Nd2O2Te (I4/mmm): calculated and measured properties

Lattice constant c
- calculated, GGA-PBEsol: 12.62 Å
- expt.: 12.793 Å (powder X-ray diffraction)

Lattice constant a
- calculated, GGA-PBEsol: 3.96 Å
- expt.: 4.031 Å (diffraction)
- expt.: 4.029 Å (powder X-ray diffraction)

Volume
- calculated, HSE06 hybrid DFT: 21.23 Å³/atom
- calculated, r²SCAN+rVV10: 21.05 Å³/atom
- calculated, GGA-PBEsol: 19.78 Å³/atom
- calculated, GGA-PBE: 21.6 Å³/atom
- calculated, SevenNet-l3i5 (machine-learned potential): 21.56 Å³/atom
- calculated, r2SCAN meta-GGA: 21.35 Å³/atom
- expt.: 20.75 Å³/atom (diffraction)